{"compound": "TaW5N6", "space_group": "P3m1", "method": "MACE-MPA-0 (machine-learned potential)", "volume [Å³ per atom]": 11.9}
{"compound": "La3TiAl2O9", "space_group": "P4/mmm", "method": "DFT-PBE", "remark": "doubtful: it includes the strain energy of another functional's geometry", "heat of formation [eV/atom]": -3.18}
{"compound": "TiVO₄", "space_group": "I4̄m2", "system": "(110) in-plane biaxial strain of -2%", "method": "DFT-PBE", "mean density of states in a window of roughly ±0.2 eV centred on E_F [states/eV per atom]": 0.527, "near-E_F spin polarization [%]": 93.07, "maximum spin magnetic moment on a single atom [μ_B]": 0.958, "energy difference ΔE with respect to the unstrained lattice [meV atom⁻¹]": 6.038, "average in-plane stress (tensile positive) [GPa]": -4.159}
{"compound": "4H-Si", "method": "DFT-PBEsol", "G_Hill [GPa]": 60.81, "VRH Young's modulus [GPa]": 150.1, "C11 [GPa]": 183.7, "C12 [GPa]": 56.06, "C13 [GPa]": 41.00, "expt.": "Si (Fd-3m): shear modulus 66.2 GPa, Young's modulus 169 GPa (along cantilever length)"}
{"compound": "CaSrSn2O6", "space_group": "P4/mmm", "system": "at 3 GPa", "method": "DFT-PBE", "effective mass of electrons [m0]": 0.20}
{"compound": "BaPbHf2O6", "space_group": "Amm2", "method": "DFT-PBE", "volume [Å³ per atom]": 14.8}
{"compound": "SnGeSi₂O₈", "space_group": "Pm", "system": "(001) in-plane biaxial strain of +1.5%", "method": "DFT-PBEsol", "effective mass of electrons [m0]": 0.31}
{"compound": "MgTiO3", "space_group": "P4mm", "method": "AM05", "calculated minimum direct band gap [eV]": 3.161, "expt.": "MgTiO3 (R-3): band gap 3.7 eV (298 K)"}
{"compound": "AlH3", "space_group": "R-3c", "system": "-1.5% biaxial strain in the (10-10) plane", "method": "revPBE", "volume [Å³ per atom]": 8.5, "expt.": "unstrained AlH3 (Pnnm): volume 9.52 Å³/atom (293 K, diffraction)"}
{"compound": "NaCrO2", "space_group": "C2/m", "method": "PET-OMat-S+D3(BJ) (machine-learned potential)", "volume [Å³ per atom]": 10.4}
{"compound": "A15 Nb₃Au", "method": "DFT-PBE", "remark": "doubtful: it includes the strain energy of another functional's geometry", "heat of formation [eV/atom]": -0.11}
{"compound": "Hf₄Pt₃NiGe₄", "space_group": "R3m", "method": "DFT (LDA)", "effective mass of electrons [m0]": 1.10}